Simulation summary

According to DFT-LDA, Sc5Ge3 (space group P63/mcm) has a lattice constant a of 7.795 Å and a lattice constant c of 5.751 Å. Measurements on it find a = 7.939, c = 5.883 Å (Mn5Si3 type, x-ray diffraction).
At the r2SCAN meta-GGA level, LaVO4 (space group P21/c) shows a lattice constant a of 6.721 Å, a lattice constant b of 7.285 Å, a lattice constant c of 8.395 Å and a cell angle β of 125.71 degrees. Experiment gives it b = 7.281, c = 6.722 Å (monoclinic (monazite type), powder, P21/n setting, XRD reference data, on the paper's own axes).
According to BLYP, MoOCl2 (space group C2/m) (remark: it relaxed far from the starting structure) has a lattice constant a of 22.300 Å, a lattice constant b of 3.808 Å, a lattice constant c of 6.726 Å and a cell angle β of 101.20 degrees. As measured, it has a = 12.721, b = 3.755, c = 6.524 Å (monoclinic NbOCl2-type layered, on the paper's own axes).
According to B3LYP, α-InCl (space group P213) (remark: it relaxed far from the starting structure) has a lattice constant a of 13.293 Å. When it is measured, a = 12.373 Å (β (yellow, cubic)).